formula	symmetry	method	zero-frequency birefringence at the independent-particle level	independent-particle refractive index in the long-wavelength limit	experiment
Na4ZnPCl3	No. 129	r2SCAN+rVV10 with independent particles and HSE06's gap, at long wavelengths	0.063	2.00	-
Cs2ScInBr6	No. 225	r2SCAN+rVV10 with independent particles and HSE06's gap, at long wavelengths	0.000	1.93	-
Sn2BrF3	No. 198	r2SCAN with independent particles and HSE06's gap, at long wavelengths	0.000	1.99	-
Ba3Ge2O4Te3	No. 160	r2SCAN with independent particles and G0W0's gap, at long wavelengths	0.110	2.13	-
TaNbO2Cl4	C2	r2SCAN+rVV10 with independent particles and HSE06's gap, at long wavelengths	0.439	2.25	-
Ba3GeS5	No. 62	r2SCAN+rVV10 with independent particles and HSE06's gap, at long wavelengths	0.036	2.23	-
Hg3SnF6	No. 148	r2SCAN+rVV10 with independent particles and HSE06's gap, at long wavelengths	0.688	2.08	-
cubic caesium tin bromide	No. 221	r2SCAN+rVV10 with independent particles and HSE06's gap, at long wavelengths	0.000	2.55	-
Rb6(TeO3)TeF2	No. 160	r2SCAN with independent particles and HSE06's gap, at long wavelengths	0.066	1.79	-
SbOF3	No. 2	r2SCAN+rVV10 with independent particles and HSE06's gap, at long wavelengths	0.095	1.62	-
Mg3SnBr6Cl2	No. 164	r2SCAN+rVV10 with independent particles and G0W0's gap, at long wavelengths	0.053	1.88	-
rock-salt strontium monosulfide	No. 225	r2SCAN with independent particles and HSE06's gap, at long wavelengths	0.000	2.06	refractive index = 2.107 (at 589 nm, tabulated sodium D-line value)
aluminum chloride oxide	No. 29	r2SCAN+rVV10 with independent particles and G0W0's gap, at long wavelengths	0.061	1.55	-
α-gallium sesquioxide	No. 167	r2SCAN with independent particles and HSE06's gap, at long wavelengths	0.027	1.92	Ga2O3 (R-3c): refractive index = 2.01 (film, 269 nm, at 633 nm, spectroscopic ellipsometry)
KSbBr4	No. 15	r2SCAN+rVV10 with independent particles and HSE06's gap, at long wavelengths	0.089	2.09	-
Na2BaTi2N4	I41/acd	r2SCAN with independent particles and HSE06's gap, at long wavelengths	0.087	2.36	-